crystal; symmetry; case; method; remark; result; measured
La2ScAlO6; P4/mmm; at 10 GPa; GGA-PBE; -; volume change -5.096 %; -
RuIr; P4/mmm, no. 123; (001) in-plane biaxial strain of +2.25%; GGA-PBE; without LO-TO splitting; highest Γ-point phonon frequency 155 cm-1; -
Ba2AgSb; Fm-3m; +1% biaxial strain in the (110) plane, other dimensions held; GGA-PBE; doubtful: the gap is so narrow that the bands may be inverted; hole conductivity effective mass (directional harmonic mean) 0.216 m0; -
SnZnO2; Cm, no. 8; -; DFT-LDA; doubtful: it includes the strain energy of another functional's geometry; ΔEf -1.44 eV/atom; -
PdNiGe; P63/mmc; -; PET-OMat-S (machine-learned potential); -; ΔEf -0.23 eV/atom; -
SnSiO4; P-421m; -; MACE-MPA-0 (machine-learned potential); -; V/N 10.2 A^3/atom; -
Nb2O5; I4/mmm, no. 139; at 7.5 GPa; GGA-PBEsol; -; V/N 17.8 A^3/atom; Nb2O5 (C2/c) at ambient pressure: volume = 11.91 Å³/atom (diffraction)
ordered CdSe0.5Te0.5; R3m, no. 160; (0001) in-plane biaxial strain of -1.5%; bond-order (force field); -; "strain energy 2.559 meV per atom; avg. in-plane stress (+ = tension) -1.028 GPa"; -
NbVN2; Ama2, no. 40; -; vdW-DF-cx; -; near-Fermi-level density of states (DOS, window half-width ≈ 0.4 eV) 0.316 states/eV per atom; -
MgZn5O6; P3m1, no. 156; ε_biax = +1.6% in the (10-10) plane, all other strains zero; GGA-PBE; -; "avg. NN distance rNN 2.020 Å; smallest first-neighbour distance of magnesium 2.004 Å; d_max from Mg to its first coordination shell 2.024 Å"; -
hexagonal WSi2; P6222, no. 180; (0001) in-plane biaxial strain of -1.5%; GGA-PBE; -; "unit cell dimension a 4.544 Å; c-axis length 6.720 Å; crystal density 9.952 g cm⁻³; avg. NN distance rNN 2.586 Å; smallest first-neighbour distance of silicon 2.578 Å; d_max from Si to its first coordination shell 2.646 Å"; "unstrained WSi2 (CrSi2 type (C40), P6222): density = 10.12 g/cm³ (X-ray density); unstrained WSi2 (hexagonal C40, P6222): a = 4.61, c = 6.415 Å"
ordered Hf0.25Zr0.75Se2; Amm2, no. 38; -; GGA-PBE; doubtful: it includes the strain energy of another functional's geometry; ΔEf -1.09 eV/atom; -
Sc4YN5; R-3m; -; GGA-PBEsol; -; "G_VRH 152.6 GPa; E_VRH 365.5 GPa; C11 401.9 GPa; C12 101.3 GPa; C13 97.18 GPa; C33 415.5 GPa"; -
TaNbO5; P21/m, no. 11; +2.4% [010] uniaxial strain, lateral dimensions fixed; GGA-PBE; doubtful; hole conductivity effective mass (directional harmonic mean) 2.311 m0; -
AlGa5N6; Cm, no. 8; -; PET-OMAD-S (machine-learned potential); without LO-TO splitting; highest Γ-point phonon frequency 713 cm-1; -
TaPtS2Se2; C2/m, no. 12; -; MS2; -; calculated Eg 0.00 eV; -
PbZn2Ge2; I4/mmm; -; SevenNet-0 (machine-learned potential); -; lowest ω_opt(Γ) (< 0 if imaginary) -45.95 cm-1; -
K2Fe21C6; Fm-3m, no. 225; -; GGA-PBE; -; ΔEf 0.42 eV/atom; -
SnMgO2; P4mm, no. 99; -; PW91; -; calculated direct gap Eg,dir 2.075 eV; -
Cu2AgSn; Fm-3m, no. 225; applied [110]–[001] shear of +3%; r2SCAN meta-GGA; -; "near-Fermi-level density of states (DOS, window half-width ≈ 0.2 eV) 0.207 states/eV per atom; mean Fermi speed 12.97 10⁵ m/s; strain energy 2.601 meV per atom; shear stress 1.804 GPa"; -
Zr2CN; P4/mmm, no. 123; +3% [001] uniaxial strain, lateral dimensions fixed; GGA-PBEsol; -; lowest ω_opt(Γ) (< 0 if imaginary) 204.5 cm-1; -
ZrSSe; -; 2D slab, biaxial in-plane strain ε = +1.6%; PET-MAD-S 1.6+D3(BJ) (machine-learned potential); -; "strain energy 5.634 meV per atom; mean normal membrane stress (tension positive) 1.360 N/m"; -
Ga2NAs; P3m1, no. 156; applied [11-20]–[1-100] shear of +1.5%; GGA-PBE; -; shear stress 0.382 GPa; -
monoclinic LiYO2; P21/c; -1.2% biaxial strain in the (001) plane; GGA-PBE; -; "strain energy 2.094 meV per atom; avg. in-plane stress (+ = tension) -1.919 GPa"; -